Calculated properties

[MACE-MPA-0 (machine-learned potential)] Pt2In3Ga (space group P-4m2) (remark: without LO-TO splitting): highest zone-center phonon = 165 cm-1
[DFT-LDA] Cs2Sc2SO3 (space group R-3m) (remark: without LO-TO splitting): highest zone-center phonon = 890 cm-1
[DFT (PBEsol)] tetragonal C2HfW (space group P4/mmm, No. 123) (remark: without LO-TO splitting): highest zone-center phonon = 697 cm-1
[DFT (PBE)] MgCuCl4, sheet (remark: without LO-TO splitting): highest zone-center phonon = 320 cm-1
[DFT (PBE)] Co2PdGe (space group Fm-3m) (remark: without LO-TO splitting): highest zone-center phonon = 231 cm-1
[DFT (PBEsol)] SnSi2Ge3 (space group I-4m2), +3% biaxial strain in the (001) plane (remark: without LO-TO splitting): highest zone-center phonon = 359 cm-1
[DFT (PBE)] rocksalt scandium monosulphide (space group Fm-3m, No. 225), (111)-plane biaxial strain: +3% (remark: without LO-TO splitting): highest zone-center phonon = 286 cm-1
[PET-OMAD-S (machine-learned potential)] rocksalt barium sulphide (remark: without LO-TO splitting): highest zone-center phonon = 143 cm-1 [experiment: highest zone-centre phonon 150 cm⁻¹ (infrared reflection TO mode)]